With r²SCAN+rVV10, we obtain for AuTaSbS5 (P4/nmm) a volume of 26.1 Å³ per atom.
With r2SCAN, we obtain for SrGeRuO5 (C2/c) a volume of 12.8 Å³ per atom.
Calculations on Co2SnO5 (C2/c) (non-spin-polarized) with r²SCAN+U+rVV10 yield a volume of 9.7 Å³ per atom.
Calculations on BaIn2AlSn (I4mm) with r2SCAN yield a volume of 29.0 Å³ per atom.
With r2SCAN, we obtain for α-PbO2-type SiO2 a volume of 7.7 Å³ per atom. In the lab, SiO2 (P3221) shows a volume of 12.56 Å³/atom (298 K, diffraction).
With r²SCAN+rVV10, we obtain for CsZr2F9 (I-42m) a volume of 17.5 Å³ per atom.
Calculations on Zn3VO5 (P-1) with r²SCAN+U yield a volume of 10.5 Å³ per atom.
Calculations on BiCd3Br3 (Pm) with r²SCAN+rVV10 yield a volume of 33.7 Å³ per atom.